SCAN+rVV10 run on MgPb2SnSe4 [C2/m] (remark: doubtful: it includes the strain energy of another functional's geometry) finished: E_f = -0.7 eV/atom
LDA run on Ti2CuAl3 [P-6m2] (remark: doubtful: it includes the strain energy of another functional's geometry) finished: E_f = -0.3 eV/atom
PBEsol run on Ba2HgSn [P4/mmm] finished: E_f = -0.6 eV/atom
r2SCAN run on Ru2Si [Pnma] finished: E_f = -0.4 eV/atom
HSE06 run on Sc4ZrTiO2 [P-3m1], superlattice with 2/2 periodicity (remark: doubtful: it includes the strain energy of another functional's geometry) finished: E_f = -1.5 eV/atom
TM run on MoCr5Al2 [P-4m2] finished: E_f = 0.0 eV/atom
r2SCAN run on NbCrN [P4/nmm] finished: E_f = -0.8 eV/atom
HSE06 run on antifluorite magnesium silicide finished: E_f = -0.2 eV/atom [experiment: formation enthalpy = -67 kJ/mol]